{"formula": "O3-sodium cobalt oxide", "xc": "r²SCAN", "calculated widest band gap in the vicinity of the Fermi level [eV]": 1.784, "calculated E_LUMO − E_HOMO [eV]": 1.784}
{"formula": "InGaO3", "sg": "R32", "xc": "PBE0", "calculated widest band gap in the vicinity of the Fermi level [eV]": 4.046, "calculated E_LUMO − E_HOMO [eV]": 4.046, "lab value": "InGaO3 (β-Ga2O3 type, C2/m): band gap = 3.3 eV (approximate)"}
{"formula": "magnesium tantalate", "sg": "P42/mnm", "xc": "HSE06@PBE", "calculated widest band gap in the vicinity of the Fermi level [eV]": 4.747, "calculated E_LUMO − E_HOMO [eV]": 4.747, "lab value": "band gap = 4.28 eV (absorption edge in optical transmission)"}
{"formula": "Zn4RbAs3", "sg": "P4/mmm", "case": "neutral As-on-Zn antisite (AsZn), supercell size: 32 atoms", "xc": "r²SCAN", "calculated widest band gap in the vicinity of the Fermi level [eV]": 0.334, "calculated E_LUMO − E_HOMO [eV]": 0.000, "lab value": "undoped Zn4RbAs3 (P4/mmm): band gap = 0.58 eV (polycrystal, Arrhenius fit of intrinsic resistivity above 595 K)"}
{"formula": "Zn2MgO3", "sg": "R3", "case": "Ga replacing Zn (GaZn) (site 2 of 2), 1/8 substitution", "xc": "PBEsol", "calculated widest band gap in the vicinity of the Fermi level [eV]": 1.175, "calculated E_LUMO − E_HOMO [eV]": 0.000, "lab value": "Zn2MgO3 (alloy, P63mc): band gap = 3.99 eV (film, optical transmission)"}
{"formula": "hafnium trisulfide", "case": "free-standing 2D crystal", "xc": "HSE06", "calculated widest band gap in the vicinity of the Fermi level [eV]": 1.938, "calculated E_LUMO − E_HOMO [eV]": 1.938}
{"formula": "Pt3SSe5", "case": "Sb replacing S (SbS) in a sheet, 1/4 substitution", "xc": "HSEsol", "calculated widest band gap in the vicinity of the Fermi level [eV]": 1.456, "net spin magnetic moment per cell [μB]": 1, "max. atomic spin moment ms [μB]": 0.085}
{"formula": "SnGeO2", "sg": "P4/nmm", "case": "neutral native O interstitial (O_i), supercell size: 32 atoms", "xc": "r2SCAN+rVV10", "calculated widest band gap in the vicinity of the Fermi level [eV]": 1.422, "calculated E_LUMO − E_HOMO [eV]": 1.422}
{"formula": "GeSnI4", "case": "free-standing 2D crystal", "xc": "PBE", "calculated widest band gap in the vicinity of the Fermi level [eV]": 1.858, "calculated E_LUMO − E_HOMO [eV]": 1.858}
{"formula": "AlGa3In2N6", "sg": "P3m1", "case": "Cd replacing Al (CdAl), 1/4 substitution", "xc": "PBE", "remark": "doubtful: the moment doesn't fit the electron count, so bands are partly filled on this k-mesh", "calculated widest band gap in the vicinity of the Fermi level [eV]": 0.552, "calculated E_LUMO − E_HOMO [eV]": 0.000}
{"formula": "silicon carbide", "sg": "R3m", "case": "neutral Si vacancy (VSi), -1% biaxial strain in the (111) plane, 54-atom supercell", "xc": "PBE", "remark": "doubtful", "calculated widest band gap in the vicinity of the Fermi level [eV]": 0.417, "lab value": "undoped SiC (4H, P63mc): band gap = 3.2 eV (indirect)"}
{"formula": "Ge5Si3", "sg": "P3m1", "xc": "HSEsol", "calculated widest band gap in the vicinity of the Fermi level [eV]": 0.931, "calculated E_LUMO − E_HOMO [eV]": 0.931}
{"formula": "CuLi5O2S", "sg": "P4/mmm", "case": "N replacing S (NS), 1/4 substitution", "xc": "PBE", "calculated widest band gap in the vicinity of the Fermi level [eV]": 1.924, "calculated E_LUMO − E_HOMO [eV]": 0.000}
{"formula": "GaSc4Al2N7", "sg": "I4mm", "xc": "LDA", "calculated widest band gap in the vicinity of the Fermi level [eV]": 0.229, "calculated E_LUMO − E_HOMO [eV]": 0.229}
{"formula": "InCu2LaO4", "sg": "C2/m", "case": "N replacing O (NO) (2-fold site), (001) biaxial strain ε∥ = +2% (ordered-cell indexing), 12.5% N", "xc": "HSEsol", "remark": "doubtful", "calculated widest band gap in the vicinity of the Fermi level [eV]": 1.466}
{"formula": "3R-copper aluminum oxide", "case": "Hg replacing Cu (HgCu), 1/7 substitution", "xc": "r2SCAN+rVV10", "calculated widest band gap in the vicinity of the Fermi level [eV]": 0.841, "calculated E_LUMO − E_HOMO [eV]": 0.000}
{"formula": "tin nitride", "sg": "P31c", "case": "Ga replacing Sn (GaSn) (site 1 of 2), 1/12 substitution", "xc": "LDA", "calculated widest band gap in the vicinity of the Fermi level [eV]": 0.675, "calculated E_LUMO − E_HOMO [eV]": 0.000, "lab value": "undoped Sn3N4 (Fd-3m): band gap = 1.6 eV (powder, soft X-ray absorption and emission spectroscopy)"}
{"formula": "PbCd2SeTe2", "sg": "Cm", "case": "neutral Te vacancy (site 4 of 4), 36-atom cell", "xc": "LDA", "calculated widest band gap in the vicinity of the Fermi level [eV]": 0.688, "calculated E_LUMO − E_HOMO [eV]": 0.688}
{"formula": "TiZrBa2O6", "sg": "P4mm", "case": "neutral O vacancy (VO) (next to 2 Zr), supercell size: 30 atoms", "xc": "HSE06", "calculated widest band gap in the vicinity of the Fermi level [eV]": 3.353, "calculated E_LUMO − E_HOMO [eV]": 0.295, "net spin magnetic moment per cell [μB]": 0.001, "max. atomic spin moment ms [μB]": 0.002, "lab value": "undoped TiZrBa2O6 (alloy, Pm-3m): band gap = 3.3 eV (diffuse reflectance)"}
{"formula": "rutile tin dioxide", "case": "neutral native O interstitial (O_i), supercell size: 24 atoms", "xc": "PBE+D3", "calculated widest band gap in the vicinity of the Fermi level [eV]": 0.532, "calculated E_LUMO − E_HOMO [eV]": 0.532, "lab value": "undoped SnO2 (P42/mnm): band gap = 3.64 eV"}
{"formula": "β-Si3N4", "sg": "P63/m", "case": "Sb substituting for Si, 1 in 12", "xc": "PBEsol", "calculated widest band gap in the vicinity of the Fermi level [eV]": 1.764, "calculated E_LUMO − E_HOMO [eV]": 0.000, "lab value": "undoped Si3N4 (amorphous): band gap = 5.0 eV (approximate value)"}
{"formula": "Hg2Zn2S3Se", "sg": "P3m1", "case": "neutral S vacancy (next to 1 Hg and 3 Zn), 32-atom cell", "xc": "HSEsol", "calculated widest band gap in the vicinity of the Fermi level [eV]": 0.938, "calculated E_LUMO − E_HOMO [eV]": 0.938}
{"formula": "boron nitride", "sg": "Fmm2", "case": "neutral N vacancy (VN), supercell size: 24 atoms", "xc": "LDA", "calculated widest band gap in the vicinity of the Fermi level [eV]": 2.442, "calculated E_LUMO − E_HOMO [eV]": 0.000, "lab value": "undoped BN (h-BN, P63/mmc): band gap = 6.1 eV"}
{"formula": "zinc blende SiGe", "sg": "F-43m", "case": "Sb replacing Si (SbSi), 1/16 substitution", "xc": "r2SCAN+rVV10", "calculated widest band gap in the vicinity of the Fermi level [eV]": 0.732, "calculated E_LUMO − E_HOMO [eV]": 0.000, "lab value": "Si0.5Ge0.5 (alloy, amorphous): optical gap = 1.45 eV (film, hydrogenated a-Si,Ge:H, about 50 at.% Ge, glow discharge, Tauc plot)"}
{"formula": "WMoTe2SSe", "sg": "P1", "case": "neutral Mo-on-W antisite (site 2 of 2), 24-atom cell", "xc": "LDA", "calculated widest band gap in the vicinity of the Fermi level [eV]": 0.653, "calculated E_LUMO − E_HOMO [eV]": 0.653}
{"formula": "aluminum thiophosphate", "sg": "P-42c", "case": "Sn replacing Al (SnAl), 1/4 substitution", "xc": "PBE+D3(BJ)", "calculated widest band gap in the vicinity of the Fermi level [eV]": 1.180, "calculated E_LUMO − E_HOMO [eV]": 0.088}
{"formula": "AlInSb2", "sg": "P-4m2", "case": "neutral Sb-on-In antisite (SbIn), supercell size: 32 atoms", "xc": "mBJ", "calculated widest band gap in the vicinity of the Fermi level [eV]": 0.310, "calculated E_LUMO − E_HOMO [eV]": 0.307}
{"formula": "CdMgS2", "sg": "R-3m", "case": "neutral Mg-on-Cd antisite (MgCd), supercell size: 28 atoms", "xc": "vdW-DF-cx", "calculated widest band gap in the vicinity of the Fermi level [eV]": 1.515, "calculated E_LUMO − E_HOMO [eV]": 1.515}
{"formula": "Cd6Se5Te", "sg": "P1", "case": "neutral Se vacancy (VSe) (site 3 of 5), supercell size: 24 atoms", "xc": "r²SCAN", "calculated widest band gap in the vicinity of the Fermi level [eV]": 1.187, "calculated E_LUMO − E_HOMO [eV]": 1.187}
{"formula": "Al2Ga4PAs5", "sg": "P3m1", "xc": "HSE06@PBE", "calculated widest band gap in the vicinity of the Fermi level [eV]": 1.544, "calculated E_LUMO − E_HOMO [eV]": 1.544}
{"formula": "Zn6S5Te", "sg": "Cm", "xc": "HSEsol", "calculated widest band gap in the vicinity of the Fermi level [eV]": 1.686, "calculated E_LUMO − E_HOMO [eV]": 1.686}
{"formula": "Cd4Se3Te", "sg": "P3m1", "case": "Sb replacing Cd (SbCd) (site 2 of 4), 1/16 substitution", "xc": "HSE06", "remark": "doubtful: a missing or small moment may come from starting with too little spin, or none", "calculated widest band gap in the vicinity of the Fermi level [eV]": 0.669, "calculated E_LUMO − E_HOMO [eV]": 0.000, "net spin magnetic moment per cell [μB]": 0.000, "max. atomic spin moment ms [μB]": 0.000}